First-principles data

Calculations on the (100) face of AgInSe<sub>2</sub> (P4/nmm) (slab thickness = 3.9 Å) with PET-OMat-S (machine-learned potential) yield a surface energy of 0.00 J/m2.

With LAK, we obtain for the (010) face of cotunnite-type PbF<sub>2</sub> (slab thickness = 5.8 Å) an electron affinity of 1.52 eV.

With LDA, we obtain for the (10-10) surface of B6N3AsP2 (P31m) (8.7 Å film) an ionization potential of 4.70 eV.

With LDA, we obtain for a neutral C interstitial in TiNiAl4 (Amm2) (36-atom cell, from the pure elements) (remark: doubtful: it includes the strain energy of another functional's geometry) a formation energy of 0.36 eV.

With BLYP, we obtain for a neutral Ta vacancy (3-fold site) in Ta8C5 (R-3m) (26-atom cell) a density of states within about 0.4 eV of the Fermi level of 0.437 states/eV per atom.

With PBE, we obtain for a (100) film of IrO2 (about 11 Å thick) a density of states within about 0.2 eV of the Fermi level of 0.837 states/eV per atom.

With BLYP, we obtain for Ni<sub>4</sub>GeSi (Pmn2<sub>1</sub>) a density of states within about 0.4 eV of the Fermi level of 0.433 states/eV per atom.

Calculations on a Te<sub>Se</sub><sup>0</sup> center (next to 1 Bi and 2 Sb) in a sheet of Bi<sub>2</sub>Sb<sub>2</sub>Se<sub>3</sub>Te<sub>3</sub> (relative to the pure elements, supercell of 20 atoms) with revTPSS (remark: doubtful: it includes the strain energy of another functional's geometry) yield a formation energy of 0.13 eV.

With vdW-DF-cx, we obtain for MnNi<sub>2</sub>Cl<sub>6</sub> (C2/m) a largest spin moment on one atom of 4.584 μB.

With LDA (VWN), we obtain for a nanosheet of alpha-SnSe (4 monolayers) a calculated band gap of 0.61 eV. In the lab, SnSe (alpha phase, Pnma) shows a band gap of 1.4 eV (few layers, film, 6 layers, 4.2 K, scanning tunneling spectroscopy).

With r2SCAN, we obtain for a (010) film of TiAl2 (about 12 Å thick) a work function of 4.31 eV.

Calculations on the (010) surface of Pt2GeSi (P21/m) (7.3 Å film) with PBEsol yield a surface energy of 1.51 J/m2.

Calculations on the (100) face of GeTe (Pnma) (slab thickness = 18.0 Å) with PBE+SOC yield an ionization potential of 4.19 eV.

With MACE-MPA-0 (machine-learned potential), we obtain for a Cu<sub>i</sub><sup>0</sup> center in Na<sub>3</sub>Cl<sub>2</sub>Br (P-6m2) (relative to the pure elements, supercell of 24 atoms) a formation energy of 1.65 eV.

With r2SCAN, we obtain for the (100) face of LaRhGe<sub>3</sub> (I4mm) (slab thickness = 4.4 Å) a work function of 4.24 eV.

Calculations on the (100) face of TiNbO<sub>4</sub> (I-4m2) (slab thickness = 7.9 Å) with WC (remark: doubtful: it includes the strain energy of another functional's geometry) yield a surface energy of 0.65 J/m2.

Calculations on the (101) surface of PtCuAl4 (P4/mmm) (6.7 Å film) with PBE yield a work function of 4.13 eV.

Calculations on a thin film exposing the (001) face of CsI (~12 Å thick, outermost Cs replaced by K) with r2SCAN yield an ionization potential of 5.93 eV.

With PBEsol, we obtain for Ge substituting for B in Li3BS3 (Pnma) (1 in 4) a substitution energy of 1.20 eV.

With PBEsol, we obtain for the (100) face of LaCuCoGe<sub>2</sub> (I-4m2) (slab thickness = 8.3 Å) a density of states within about 0.2 eV of the Fermi level of 0.742 states/eV per atom and a spin polarisation near the Fermi level of -12.23 %.

With PBE, we obtain for MgPb (R-3m) a density of states at the Fermi level of 0.315 states/eV per atom and a mean Fermi velocity of 12.02 10⁵ m/s.

With r2SCAN, we obtain for an Au<sub>i</sub><sup>0</sup> center in Au<sub>2</sub>O in the cuprite structure (simulation box of 24 atoms) a largest shift of a host atom of 1.529 Å.

Calculations on In<sub>2</sub>AlP<sub>2</sub>As (Cm) with PBEsol yield a volume of 24.4 Å³/atom.

Calculations on a N<sub>O</sub> center (next to 3 Sc) in InScCdO<sub>4</sub> (R3m) (substituted fraction x = 1/16) with PBEsol yield a net spin moment of the cell of 1 μB and a largest spin moment on one atom of 0.544 μB.

With PET-MAD-S 1.6+D3(BJ) (machine-learned potential), we obtain for a Ga<sub>Al</sub><sup>0</sup> center (site 1 of 2) in Ga<sub>2</sub>Al<sub>3</sub>P<sub>5</sub> (Imm2) (relative to the pure elements, supercell of 30 atoms) a formation energy of 0.40 eV.

Calculations on AlGa<sub>3</sub>O<sub>6</sub> (R3) with HSE06@PBE yield a calculated band gap of 4.67 eV. Experimentally, Al0.5Ga1.5O3 (alloy, monoclinic beta, C2/m) has a band gap of 5.15 eV (film, XPS energy loss onset).

Calculations on the (100) surface of In2AlSb3 (I-4m2) (6.9 Å film) with PBE yield an ionization potential of 4.67 eV.

With MACE-MPA-0 (machine-learned potential), we obtain for NbTaTi<sub>2</sub>O<sub>8</sub> (C2/m) an elastic Debye temperature of 535.1 K.

With vdW-DF, we obtain for a neutral Ge interstitial in SiGe7 (Pmm2) (32-atom cell) a calculated gap between filled and empty levels of 0.000 eV.

With PBE, we obtain for InGaN<sub>2</sub> (P-4m2) a shear modulus (Hill average) of 71.66 GPa, a Young's modulus (Hill average) of 184.3 GPa, an energy of mixing from InN and GaN in the F-43m structure of 47.61 meV/atom, a Poisson's ratio (Hill average) of 0.286, a longitudinal speed of sound in a polycrystal of 6.112 km/s and a transverse speed of sound in a polycrystal of 3.347 km/s.

Calculations on a Ti<sub>Nb</sub><sup>0</sup> center in Ti<sub>2</sub>TaNbRu<sub>4</sub> (R-3m) (simulation box of 32 atoms) with r2SCAN yield a mean outward shift of the defect site's first shell of neighbours of -0.026 Å and a largest shift of a host atom of 0.028 Å.

Calculations on the (11-20) surface of Al2AsSb (R3m) (10.5 Å film) with WC yield an electron affinity of 4.39 eV.